Within GGA-PBEsol, CoPd (space group P-6m2) (-0.75% uniaxial strain along [0001]) is found to have a lattice constant a of 2.658 Å, a lattice constant c of 4.155 Å, a density of 10.80 g/cm³, a mean distance to the nearest neighbour of 2.583 Å, a shortest distance from Pd to its first shell of neighbours of 2.583 Å and a longest distance from Pd to its first shell of neighbours of 2.658 Å.
Sn2GeTe3 (space group P-3m1) (+2.4% uniaxial strain along [1-100]) was studied in LDA, where its lattice constant a equals 4.345 Å, its lattice constant c equals 10.62 Å, its density equals 6.724 g/cm³, its mean distance to the nearest neighbour equals 3.030 Å, its shortest distance from Te to its first shell of neighbours equals 2.957 Å and its longest distance from Te to its first shell of neighbours equals 3.109 Å.
Within PBE+U, rhombohedral Cs₂MnNiF₆ (space group R3m) is found to have a lattice constant a of 6.286 Å and a lattice constant c of 30.41 Å.
tetragonal Sc₂OsCo₂Ga₁₀ (space group P4/mbm) was studied in GGA-PBE, where its lattice constant a equals 8.614 Å and its lattice constant c equals 6.337 Å.
As measured, Ni2In (P63/mmc) at ambient pressure has a = 4.265, c = 5.163 Å (diffraction). hexagonal Ni₂In (space group P6₃/mmc) (at 2 GPa) was studied in r²SCAN, where its lattice constant a equals 4.252 Å, its lattice constant c equals 5.165 Å, its density equals 9.536 g/cm³, its mean distance to the nearest neighbour equals 2.497 Å, its shortest distance from Ni to its first shell of neighbours equals 2.455 Å and its longest distance from Ni to its first shell of neighbours equals 2.774 Å.
rhombohedral ordered NaCl₀.₈Br₀.₂ (space group R-3m) (-1.5% biaxial strain in the (0001) plane) was studied in GGA-PBEsol, where its lattice constant a equals 3.941 Å, its lattice constant c equals 49.68 Å, its density equals 2.510 g/cm³, its mean distance to the nearest neighbour equals 2.804 Å, its shortest distance from Na to its first shell of neighbours equals 2.793 Å and its longest distance from Na to its first shell of neighbours equals 2.900 Å.
orthorhombic Hf₃MoN₂ (space group Amm2) (+2.4% uniaxial strain along [001]) was studied in GGA-PBE, where its lattice constant a equals 3.200 Å, its lattice constant b equals 7.496 Å, its lattice constant c equals 7.417 Å, its density equals 12.31 g/cm³, its mean distance to the nearest neighbour equals 2.176 Å and its shortest distance from Hf to its first shell of neighbours equals 2.188 Å.
Experiment gives VO2 (P42/mnm) a = 4.54 Å (rutile, X-ray diffraction) and a density of 4.65 g/cm³ (tetragonal, theoretical density). rutile VO₂ (space group P4₂/mnm) was studied in GGA-PBEsol, where its lattice constant a equals 4.538 Å, its lattice constant c equals 2.805 Å, its density equals 4.769 g/cm³, its mean distance to the nearest neighbour equals 1.905 Å, its shortest distance from O to its first shell of neighbours equals 1.905 Å and its longest distance from O to its first shell of neighbours equals 1.919 Å.
Within GGA-PBE, hexagonal Na₅LiSe₃ (space group P-62m) (at 2 GPa) is found to have a lattice constant a of 7.785 Å, a lattice constant c of 4.117 Å, a density of 2.757 g/cm³, a mean distance to the nearest neighbour of 2.679 Å and a mean distance from the Na site to its first shell of neighbours of 2.991 Å.
As measured, unstrained WC (P-6m2) has a density of 15.63 g/cm³ (given as specific gravity). Within LDA, WC (space group P63mc) (+2.4% biaxial strain in the (0001) plane) is found to have a lattice constant a of 3.609 Å, a lattice constant c of 8.437 Å, a density of 13.67 g/cm³, a mean distance to the nearest neighbour of 2.063 Å, a shortest distance from C to its first shell of neighbours of 2.039 Å and a longest distance from C to its first shell of neighbours of 2.124 Å.
Within GGA-PBEsol, monoclinic Pb₂SeSO₆ (space group Pm) is found to have a lattice constant a of 4.501 Å, a lattice constant b of 5.404 Å, a lattice constant c of 6.440 Å, a density of 6.869 g/cm³, a mean distance to the nearest neighbour of 1.811 Å and a β of the conventional cell of 106.5 °.
Within GGA-PBE, orthorhombic Na₁₂Au₂CuAgO₈ (space group Amm2) (-2% biaxial strain in the (001) plane) is found to have a lattice constant a of 4.534 Å, a lattice constant b of 13.44 Å, a lattice constant c of 13.98 Å, a density of 3.778 g/cm³, a mean distance to the nearest neighbour of 2.124 Å and a shortest distance from O to its first shell of neighbours of 1.806 Å.
Within GGA-PBEsol, cubic BaPbTi₂O₆ (space group Fm-3m) (at 16 GPa) is found to have a lattice constant a of 7.709 Å, a density of 7.775 g/cm³, a mean distance to the nearest neighbour of 2.087 Å, a shortest distance from O to its first shell of neighbours of 1.927 Å, a longest distance from O to its first shell of neighbours of 1.927 Å and a change in volume of -7.067 %.
hexagonal RbKCrF₆ (space group P6₃mc) was studied in PBE+U, where its lattice constant a equals 5.981 Å and its lattice constant c equals 9.775 Å.
Within GGA-PBE, trigonal ordered Mg₀.₂₅Cd₀.₂₅Zn₀.₅O (space group P3m1) (-1.5% biaxial strain in the (0001) plane) is found to have a lattice constant a of 3.303 Å, a lattice constant c of 11.15 Å, a density of 5.223 g/cm³, a mean distance to the nearest neighbour of 2.008 Å, a shortest distance from Mg to its first shell of neighbours of 1.984 Å and a longest distance from Mg to its first shell of neighbours of 2.001 Å.
Fe2Pt3 (space group R-3m) (-1% biaxial strain in the (0001) plane) was studied in LDA, where its lattice constant a equals 2.687 Å, its lattice constant c equals 32.34 Å, its density equals 17.17 g/cm³, its mean distance to the nearest neighbour equals 2.553 Å, its shortest distance from Pt to its first shell of neighbours equals 2.572 Å and its longest distance from Pt to its first shell of neighbours equals 2.841 Å.